Simulation summary

When delafossite copper indium oxide is calculated with HSE06 hybrid DFT, the calculated band gap E$_{g}$ is 1.52 eV.
We ran HSE06@PBE on a sheet of BiSbTe3 [R3m] (1 layer) and found that its calculated band gap E$_{g}$ is 1.23 eV.
We ran r2SCAN meta-GGA on TcNi [P4/mmm] and found that its calculated band gap E$_{g}$ is 0.00 eV.
Measurements on bulk Hf2SSe3 (alloy, P-3m1) find a band gap of 1.35 eV (300 K, optical absorption edge). We ran DFT-LDA on a two-dimensional crystal of Hf$_{2}$SSe$_{3}$ [Pm] (3L) and found that its calculated band gap E$_{g}$ is 0.43 eV.
We ran HSE06 hybrid DFT on InAl$_{2}$P$_{3}$ [P3m1] and found that its calculated band gap E$_{g}$ is 2.12 eV.
Experiment gives bulk NiS2 (cubic pyrite, Pa-3) a band gap of 0.3 eV (300 K, optical studies). When pyrite-type nickel disulphide(001) surface (8.3 Å thick layer) is calculated with DFT (PBEsol), the calculated band gap E$_{g}$ is 0.00 eV.
When CaMg$_{2}$Sb$_{2}$(10$\bar{1}$1) surface [P$\bar{3}$m1] (7.1 Å thick layer) is calculated with PBE+D3, the calculated band gap E$_{g}$ is 1.15 eV.
When ScInAlN$_{3}$(11$\bar{2}$0) surface [P3m1] (9.4 Å thick layer) is calculated with DFT (PBE), the calculated band gap E$_{g}$ is 0.42 eV.
We ran HSE06@PBE on HgP$_{4}$(010) surface [P2$_{1}$/c] (7.8 Å thick layer) and found that its calculated band gap E$_{g}$ is 1.04 eV.
When a two-dimensional crystal of SnCdSSe [R3m] (2L) is calculated with rev-vdW-DF2, the calculated band gap E$_{g}$ is 0.74 eV.
As measured, Nb2O5 (amorphous) has a band gap of 3.4 eV. When Nb2O5 [P21/m] is calculated with HSE06@PBE, the calculated band gap E$_{g}$ is 4.73 eV.
When Mg$_{2}$SnSiO$_{6}$ [R3] is calculated with RPBE, the calculated band gap E$_{g}$ is 3.72 eV.
In experiments on bulk CdCl2 (R-3m), the band gap is 6.4 eV (single crystal, near-normal-incidence reflectance). When a two-dimensional crystal of cadmium dichloride [R$\bar{3}$m] (2L) is calculated with HSE06@PBE, the calculated band gap E$_{g}$ is 5.11 eV.
When Ga$_{2}$AlP$_{3}$(100) surface [I$\bar{4}$m2] (5.8 Å thick layer) is calculated with r2SCAN meta-GGA, the calculated band gap E$_{g}$ is 0.68 eV.
We ran rev-vdW-DF2 on GeSb$_{2}$Se$_{2}$Te$_{2}$ [R3m] (remark: doubtful: the gap is so narrow that the bands may be crossed or inverted) and found that its calculated band gap E$_{g}$ is 0.10 eV.
In the lab, bulk LiNbO3 (R3c) shows a band gap of 4.0 eV (approximate). We ran HSE06@PBE on the (11-20) surface of ferroelectric LiNbO3 [R3c] (5.1 Å film) and found that its calculated band gap E$_{g}$ is 5.50 eV.